DFT results

Co3PdN (Pm-3m) by BEEF-vdW => formation energy per atom 0.05 eV per atom
SnS₂ (R-3m), lattice parameters set to ZrS₂ values by optB88-vdW => calculated smallest direct gap 1.021 eV; vs observed: unstrained SnS2 (CdI2 type (C6), P-3m1): smallest direct gap 2.88 eV (direct transition, optical absorption)
B1 YS by PET-OMAD-S (machine-learned potential) => G_VRH 40.73 GPa, aggregate Young's modulus Y (VRH) 107.1 GPa, elastic constant C11 244.8 GPa, elastic constant C12 21.95 GPa, elastic constant C44 17.50 GPa, Poisson's ratio from the Hill-averaged bulk and shear moduli 0.315; vs observed: shear modulus 48.88 GPa (single crystal, isotropic average of ultrasonic single-crystal elastic constants), Young's modulus 125.5 GPa (single crystal, isotropic average of ultrasonic single-crystal elastic constants), C11 250 GPa, C12 20 GPa, C44 30 GPa, Poisson's ratio 0.284 (NaCl type, polycrystal)
InS (Pnnm) by GLLB-SC (remark: doubtful: the result may owe much to the strain of another method's geometry) => calculated bandgap 2.48 eV; vs observed: band gap 2.07 eV (β, orthorhombic, indirect)
La₂FeAlO₆ (I4/m), (001) in-plane biaxial strain of -1.5% by DFT-PBEsol (remark: not the ground state) => maximum local spin moment 3.857 μB, average in-plane normal stress (+ tensile, − compressive) -5.012 GPa
Ba₃La (I4/mmm) by rMS-RPBEl => formation energy per atom 0.21 eV per atom
Rb₂KIrO₆ (Fm-3m) by SevenNet-0 (machine-learned potential) => speed of sound (longitudinal, polycrystalline) 3.010 km s⁻¹, polycrystalline transverse sound velocity 1.196 km s⁻¹, Debye temperature from elastic constants 153.1 K
SrLaAu₂P₂ (P-3m1), lattice parameters set to SrLaPt₂P₂ values by DFT-HSE06 => calculated bandgap 0.00 eV
B3 BeS, (111) in-plane biaxial strain of -1% by DFT-PBEsol => total energy per atom referenced to zero strain 2.143 meV per atom, average in-plane normal stress (+ tensile, − compressive) -2.405 GPa
Cu₃In (Pm-3m) by PET-OMAD-S (machine-learned potential) (remark: without LO-TO splitting) => highest optical phonon frequency at Γ 200 cm^-1
Ca2IrCuN2 (Pmmm) by DFT-r2SCAN => formation energy per atom -0.70 eV per atom
NbPtCuAl (F-43m) by DFT-PBEsol => V/N 14.8 Å³/atom
SrC2-II (C2/c) by DFT-r2SCAN => static relative permittivity 8.5
In3AlO6 (R3) by MACE-MPA-0 (machine-learned potential) => V/N 11.9 Å³/atom
LiCuGa₂Se₂S₂ (C2), (010) in-plane biaxial strain of +1.2% by DFT-r2SCAN (remark: without LO-TO splitting) => highest optical phonon frequency at Γ 383 cm^-1
GeAs₂Te₄ (R-3m) by DFT-r2SCAN (remark: doubtful: it includes the strain energy of another functional's geometry) => formation energy per atom 0.01 eV per atom